| compound | space group | case | functional | remark | calculated smallest direct gap [eV] | experiment |
|---|---|---|---|---|---|---|
| copper germanium sulphide (Cu2GeS3) | Cmc21 | (100) face, slab thickness = 11.0 Å | HISS | - | 2.497 | bulk Cu2GeS3 (Cc): band gap 1.65 eV (powder, 295 K, quantum-efficiency edge) |
| Au2Rb4O(010) slab | C2/m | slab thickness = 6.5 Å | r2SCAN+D3(BJ) | - | 1.390 | - |
| SnPbS2 | - | slab cut parallel to the (10-10) plane, slab thickness ca. 8 Å, Miller indices {211} referred to the underlying cubic lattice | N12-SX | - | 0.874 | - |
| NaClF2 | R-3m | (10-10) surface, 8.6 Å film | PBEsol | - | 1.728 | - |
| GaInAg2Se2Te2(100) slab | C2 | slab thickness = 6.2 Å | HSE06 | doubtful: the cells may differ in a second way, such as a distortion that only some of them made, so their differences needn't come from the stated change | 1.609 | - |
| RhKSe2(10-10) slab | P-3m1 | slab thickness = 9.9 Å | GW (G₀W₀@PBEsol) | - | 1.085 | - |
| pyrite-type PbO2 | Pa-3 | (110) surface, 7.6 Å film | r²SCAN | - | 0.360 | - |
| Zn2Cd3SeTe4(100) slab | Imm2 | slab thickness = 8.8 Å | HISS | - | 2.530 | - |